As measured, GaS (P63/mmc) has a thermal conductivity of 10 W/(m K) (single crystal, in the basal plane, 295 K, steady-state heat flow). When hexagonal gallium monosulfide (GaS) (P$\bar{6}$m2) (T/K = 300) is calculated with r2SCAN+rVV10, the lattice thermal conductivity (a) is 41 W/(m K), the lattice thermal conductivity (b) is 41 W/(m K) and the lattice thermal conductivity (c) is 2.3 W/(m K).